Simulation summary

With r²SCAN, we obtain for NiMnO<sub>2</sub> (P4/mmm, no. 123) (remark: doubtful: it includes the strain energy of another functional's geometry) an E<sub>f</sub> of -1.47 eV/atom. Calculations on silver chromium diselenide (R3m, no. 160) (+1% (0001) biaxial strain, out-of-plane dimension fixed) with GGA-PBE (remark: without LO-TO splitting) yield a highest Γ-point phonon frequency of 258 cm⁻¹. In experiments on unstrained AgCrSe2 (R3m), the highest zone-centre phonon is 263.7 cm⁻¹ (single crystal, in the basal plane, 14 K, infrared reflectivity). With MACE-MPA-0 (machine-learned potential), we obtain for Ge<sub>3</sub>N<sub>2</sub>O<sub>3</sub> (Cmc2<sub>1</sub>, no. 36) a Hill-averaged shear modulus G<sub>H</sub> of 68.09 GPa and a Young's modulus (Voigt–Reuss–Hill average) of 176.7 GPa. With SevenNet-0+D3(BJ) (machine-learned potential), we obtain for KCsCl<sub>2</sub> (R-3m, no. 166) (ε<sub>biax</sub> = +0.5% in the (0001) plane) a cell volume per atom of 36.5 A^3/atom. With r²SCAN, we obtain for MoAsF (R3m) (+2.25% uniaxial strain along [1-100], other dimensions held) a computed minimum direct band gap of 1.554 eV. Calculations on InAl<sub>3</sub>P<sub>4</sub> (P-43m, no. 215) (-0.5% uniaxial deformation along [001]) with PBE+D3(BJ) (remark: without LO-TO splitting) yield a highest Γ-point phonon frequency of 438 cm⁻¹. With PW91, we obtain for GaInSb<sub>2</sub> (P3m1, no. 156) (ε<sub>biax</sub> = -1% in the (0001) plane) an E<sub>strained</sub> − E<sub>unstrained</sub> of 2.322 meV per atom and a mean in-plane normal stress in the tension-positive convention of -0.944 GPa. Calculations on Mn<sub>3</sub>Ca<sub>2</sub>O<sub>8</sub> (C2/m, no. 12) with GGA-PBEsol yield a cell volume per atom of 11.3 A^3/atom. As measured, it has a volume of 11.53 Å³/atom (diffraction). With GGA-PBE, we obtain for spinel In<sub>2</sub>MnO<sub>4</sub> (ε<sub>biax</sub> = -0.75% in the (001) plane) a volumetric mass density of 6.138 g/cc, a mean distance to the closest neighbouring atom of 2.122 Å, a min. In–1NN distance of 2.206 Å, a longest In bond length in the first coordination shell of 2.220 Å and a perpendicular strain ε<sub>⊥</sub> along the (001) normal of 0.858 %. Calculations on SnGeSSe (P3m1, no. 156) with DFT-LDA yield a bulk modulus of 32 GPa. With DFT-LDA, we obtain for B2CS (P3m1) (remark: doubtful: it relaxed to a cell whose proportions differ from the given one's by over 8%; without LO-TO splitting) a highest Γ-point phonon frequency of 1027 cm⁻¹. Calculations on NbTi<sub>2</sub>N<sub>3</sub> (I4/mmm, no. 139) (+2.25% (001) biaxial strain, out-of-plane dimension fixed) with DFT-LDA yield a near-Fermi-level density of states (DOS, window half-width ≈ 0.2 eV) of 0.445 states/eV per atom, an E<sub>strained</sub> − E<sub>unstrained</sub> of 23.02 meV per atom and a mean in-plane normal stress in the tension-positive convention of 16.41 GPa. Calculations on Al<sub>2</sub>PCl<sub>2</sub>Br (P2/m, no. 10) (shear strain of +1.5% between the [001] and [010] directions) with PET-OMat-S+D3(BJ) (machine-learned potential) yield an E<sub>strained</sub> − E<sub>unstrained</sub> of 0.171 meV per atom and a stress in shear of 0.137 GPa. With r2SCAN+rVV10, we obtain for Cr3PbP (P-421m) (remark: doubtful) a magnetic moment of 0.15 μB/atom. Calculations on an atomically thin sheet of MoWS<sub>4</sub> with GGA-PBE yield an E<sub>f</sub> of -0.86 eV/atom. With GGA-PBE, we obtain for MoCaSr<sub>2</sub>O<sub>6</sub> (Fm-3m, no. 225) (remark: doubtful: it includes the strain energy of another functional's geometry) an E<sub>f</sub> of -2.60 eV/atom. With GGA-PBE, we obtain for an atomically thin sheet of PtHfS<sub>4</sub> a lowest optical phonon frequency at Γ (imaginary shown as negative) of -81.38 cm⁻¹. With r²SCAN, we obtain for YAlO3 (Cm) an average Y-site bond length (first coordination sphere) of 2.242 Å. Calculations on lanthanum lutetium oxide (P2<sub>1</sub>/m, no. 11) with PW91 (remark: doubtful) yield a hole effective mass (harmonic mean over directions) of 3.937 m₀. With GGA-PBE, we obtain for rhombohedral germanium(II) telluride an a of 4.224 Å, a unit-cell parameter c of 10.93 Å, a volumetric mass density of 5.907 g/cc and a mean distance to the closest neighbouring atom of 2.849 Å. Experimentally, GeTe (R3m) has a = 4.163 Å (powder X-ray diffraction) and a density of 6.2 g/cm³ (approximate). With PET-OMat-S (machine-learned potential), we obtain for Re2AlB2 (Cmmm) a bulk modulus of 287 GPa. Calculations on Sn5C4Ge (R3m) with GGA-PBE yield a near-Fermi-level density of states (DOS, window half-width ≈ 0.2 eV) of 0.316 states/eV per atom. Calculations on Pd3Ga2Sb2 (C2/m) (on the lattice of Ni3Ga2Sb2) with GGA-PBE yield a mean distance to the closest neighbouring atom of 2.453 Å and an average Pd-site bond length (first coordination sphere) of 2.646 Å. Calculations on SnGeSi2O8 (Immm) (+4.5% shear strain between [001] and [100]) with GGA-PBEsol yield a hole effective mass (harmonic mean over directions) of 1.307 m₀, an E<sub>strained</sub> − E<sub>unstrained</sub> of 6.213 meV per atom and a stress in shear of 4.734 GPa. Calculations on stishovite (SiO2) (P42/mnm) with PET-MAD-S 1.6 (machine-learned potential) yield a cell volume per atom of 7.8 A^3/atom. Measurements on it find a volume of 7.75 Å³/atom (diffraction). Calculations on Ga<sub>3</sub>W<sub>2</sub> (P4/m, no. 83) with PW91 yield a computed energy band gap of 0.00 eV. With PET-OMat-S (machine-learned potential), we obtain for RuPt<sub>3</sub>Ti<sub>4</sub>Si<sub>8</sub> (Pm, no. 6) a cell volume per atom of 15.6 A^3/atom. Calculations on In<sub>4</sub>SeS<sub>3</sub> (P1, no. 1) (ε<sub>biax</sub> = -0.75% in the (001) plane) with r2SCAN+D4 yield a hole effective mass (harmonic mean over directions) of 0.371 m₀. Calculations on V<sub>2</sub>Nb<sub>3</sub>CN<sub>4</sub> (Amm2, no. 38) (ε<sub>biax</sub> = +1.5% in the (010) plane) with GGA-PBE yield a near-Fermi-level density of states (DOS, window half-width ≈ 0.2 eV) of 0.420 states/eV per atom. Calculations on lanthanum diantimonide (Cmcm, no. 63) (ε<sub>biax</sub> = -1% in the (001) plane) with GGA-PBEsol yield a near-Fermi-level density of states (DOS, window half-width ≈ 0.2 eV) of 0.537 states/eV per atom, an E<sub>strained</sub> − E<sub>unstrained</sub> of 1.834 meV per atom and a mean in-plane normal stress in the tension-positive convention of -0.880 GPa. Calculations on WGeO<sub>4</sub> (Pnna, no. 52) (+1% (010) biaxial strain, out-of-plane dimension fixed) with GGA-PBE (remark: doubtful) yield a hole effective mass (harmonic mean over directions) of 3.104 m₀. With r²SCAN, we obtain for Al<sub>5</sub>BN<sub>6</sub> (P3m1, no. 156) (at p = 5 GPa) a computed minimum direct band gap of 4.903 eV.